First-principles data

We ran PET-OMat-S+D3(BJ) (machine-learned potential) on ordered AlI₀.₅Br₀.₅ (C2/m, No. 12) and found that its bulk modulus is 14 GPa.
When RbK₄AgSb₂ (R-3m, No. 166) is calculated with DFT-PBEsol, the electron effective mass m* is 0.17 m_e.
We ran rVV10 on gallium monotelluride (GaTe) (R-3m, No. 166) (ε_[11-20] = -0.75%, uniaxial) (remark: without LO-TO splitting) and found that its top zone-centre optical mode is 267 cm^-1. Experiment gives unstrained GaTe (monoclinic layered, C2/m) a highest zone-centre phonon of 280 cm⁻¹ (300 K, Raman spectroscopy).
We ran PET-MAD-S 1.6 (machine-learned potential) on Cs₂CaGeCl₆ (Fm-3m, No. 225) (remark: without LO-TO splitting) and found that its top zone-centre optical mode is 270 cm^-1.